Simulation summary

Crystal & Space group & System & experimental value & Method & Remark & Result \\
\hline
LaIrSiN & P4/nmm & Sb substituting for Ir, 1 in 8 & - & r2SCAN+rVV10 & - & substitution energy 3.85 eV \\
NbRuO4 (100) & P-42_1m, no. 113 & 4.8 Å thin film & - & r²SCAN & - & surface energy per unit area 1.48 J/m² \\
MnTiZr2S6 & R3, no. 146 & Co at the Mn position, 1/4 substitution & - & HSEsol & doubtful & net spin magnetic moment per cell 10 Bohr magnetons; max. atomic spin moment m_s 4.297 Bohr magnetons \\
Pd2CoHf6 (010) & Amm2, no. 38 & 20.6 Å thin film & - & HSEsol & - & density of states within about 0.2 eV of the Fermi energy 0.744 states/eV per atom \\
Ga3InN2As2 (11-20) & P3m1, no. 156 & 3.6 Å thin film & - & TM & - & calculated band gap 1.89 eV \\
CoIr3Si2 & Pmc2_1, no. 26 & - & - & GGA-PBEsol & without LO-TO splitting & highest optical phonon frequency at Γ 408 cm⁻¹ \\
IrYO5 & C2/c, no. 15 & P at the O position (site 1 of 3), 1/20 substitution & - & GGA-PBEsol & - & mean dopant-site bond length (CN = 2) 1.612 angstrom; volume change per atom -0.001 % \\
Nb2ZrC2 (100) & Immm, no. 71 & 9.7 Å thin film & - & r²SCAN & - & mean nearest-neighbour distance 2.155 angstrom; slab thickness between the outermost nuclei 7.960 angstrom; min. internuclear distance 2.088 angstrom \\
Ag3Te & P63/mmc & (0001) surface, 9.5 Å film & - & mBEEF & doubtful: it includes the strain energy of another functional's geometry & surface energy per unit area 0.46 J/m² \\
Mg4NiO5 & C2/m & (100) surface, 12.8 Å film & - & GGA-PBEsol & - & work function Φ 4.16 eV \\
Sc3Te2Se2 & C2/m & (001) surface, 13.6 Å film & - & HISS & - & work function Φ 4.16 eV \\
HfNb2VN4 & P3m1 & - & - & TM & - & density of states within about 0.4 eV of the Fermi energy 0.318 states/eV per atom \\
Ni6CoTi & P4/mmm, no. 123 & - & - & HSE & - & calculated band gap 0.00 eV \\
RuCoP2 & P2_1/m, no. 11 & - & - & r2SCAN+rVV10 & - & mean atomic volume 12.4 Å3/atom \\
Y5Co2Si & Fmmm & Ca substituting for Y (5-fold site), 1 in 20 & - & optB88-vdW & - & density of states within about 0.4 eV of the Fermi energy 1.001 states/eV per atom \\
InGaSe2 & Pmm2 & sheet, 2 layers & - & vdW-DF2 & - & cleavage energy 0.22 J/m² \\
Al2CaO4 & P2_1/m, no. 11 & - & Al2CaO4 (P21/c): formation enthalpy = -2320 kJ/mol, or -3.44 eV/atom (298 K, thermochemical tables) & r²SCAN & - & formation energy -3.38 eV per atom \\
Al5Ag7Y & C2, no. 5 & - & - & r²SCAN & - & a 10.68 angstrom; b-axis lattice constant 9.131 angstrom; cell parameter along the c axis 5.358 angstrom \\
Au3Pd2La2 (001) & C2/m, no. 12 & 6.7 Å thin film & - & r²SCAN & doubtful & density of states within about 0.2 eV of the Fermi energy 0.771 states/eV per atom \\
RbBrF6 (11-20) & R-3m, no. 166 & 7.8 Å thin film & - & HSE & - & calculated minimum direct band gap 5.415 eV \\
double perovskite BiLuSr2O6 (010) & - & 11.9 Å thin film & - & HSE & - & calculated band gap 2.50 eV \\
Sn3Ge13 & Cm & neutral Ge vacancy (site 6 of 13), 48-atom cell, Ge-rich & - & revTPSS & doubtful: it includes the strain energy of another functional's geometry & energy of formation 1.52 eV \\
CaRbCl3 (11-20) & R3c, no. 161 & 7.5 Å thin film & - & HSE & - & calculated band gap 6.15 eV \\
VTiO4 & Pnc2, no. 30 & - & - & GGA-PBEsol & - & density of states within about 0.4 eV of the Fermi energy 0.419 states/eV per atom; spin polarization near E_F 91.12 %; max. atomic spin moment m_s 0.785 Bohr magnetons \\